First-principles data

crystal & symmetry & system & functional & remark & result & experimental value \\
\hline
NbZrC$_{2}$ & P4/mmm, tetragonal & - & PBE & doubtful & mixing enthalpy with respect to Fm-3m ZrC and Fm-3m NbC 8.444 meV per atom & - \\
Ca$_{2}$PI & R-3m, rhombohedral & - & LDA & - & harmonic average of the effective mass of holes over crystal directions 0.628 m_0 & - \\
Nb$_{2}$CuRu & P4/mmm, tetragonal & - & PBEsol & - & C13 189.0 GPa; C33 242.2 GPa; C44 75.85 GPa; direction-averaged Drude plasma frequency 5.003 eV; Drude ħω_p (ab-plane component) 5.533 eV; intraband plasma energy for polarisation parallel to the c axis 3.721 eV & - \\
YScN$_{2}$ & P4/nmm, tetragonal & - & SevenNet-0 (machine-learned potential) & - & mean atomic volume 13.3 Å³/atom & - \\
anatase-type ZrO$_{2}$ & - & - & LDA & - & lowest zone-centre optic mode frequency (negative when imaginary) 120.7 cm⁻¹ & - \\
CdSi2 & P-3m1 & - & r2SCAN & - & ΔH$_{f}$ 0.30 eV/atom & - \\
V$_{2}$TaN$_{3}$ & P-6m2, hexagonal & - & PET-MAD-S 1.6 (machine-learned potential) & - & Voigt–Reuss–Hill shear modulus 251.6 GPa; aggregate Young's modulus Y (VRH) 586.2 GPa; C11 608.3 GPa; C12 136.7 GPa; C13 87.88 GPa; C33 793.2 GPa & - \\
GaScInN3 & I4mm & - & PET-MAD-S 1.6 (machine-learned potential) & without LO-TO splitting & highest-frequency Γ mode without LO–TO splitting 680 cm⁻¹ & - \\
B1 LaP & - & - & BLYP & without LO-TO splitting & highest-frequency Γ mode without LO–TO splitting 142 cm⁻¹ & - \\
VTiB$_{2}$ & P4/mmm, tetragonal & at the lattice parameters of TiVC$_{2}$ & PBEsol+SOC & - & electronic DOS in a window of about ±0.2 eV centered on the Fermi energy 0.335 states/eV per atom; average v$_{F}$ 6.388 10⁵ m/s & - \\
ZB InP & - & -1% (001) biaxial strain & GW (G₀W₀@PBE) & - & calculated bandgap energy 1.19 eV & unstrained InP (cubic (-43m), F-43m): band gap 1.35 eV \\
AlB2-type YB$_{2}$ & - & - & PET-OMAD-S (machine-learned potential) & - & mean atomic volume 11.8 Å³/atom & volume 11.98 Å³/atom (diffraction) \\
Al$_{4}$NiCo$_{3}$ & Im-3m, cubic & - & revTPSS & doubtful: it includes the strain energy of another functional's geometry & mixing enthalpy with respect to Pm-3m NiAl and Pm-3m CoAl 14.26 meV per atom & - \\
PbMg$_{3}$Se$_{4}$ & P-43m, cubic & - & PBEsol & - & density 4.256 g/cc; mean nearest-neighbor separation 2.632 Å; lattice parameter a 6.149 Å; Pb-site bond length averaged over the 4 nearest neighbours 2.895 Å & - \\
ordered In$_{0.5}$Al$_{0.5}$N & P3m1, trigonal & - & PBE & - & calculated bandgap energy 0.96 eV & In0.5Al0.5N (alloy, wurtzite, P63mc): optical gap 2.56 eV (film, sputtered on sapphire, degenerate n-type 10^20-10^21 cm-3, Burstein-Moss shifted) \\
Al2AsSb & P-4m2 & -2% biaxial strain in the (001) plane & rSCAN & - & lowest zone-centre optic mode frequency (negative when imaginary) 84.07 cm⁻¹ & - \\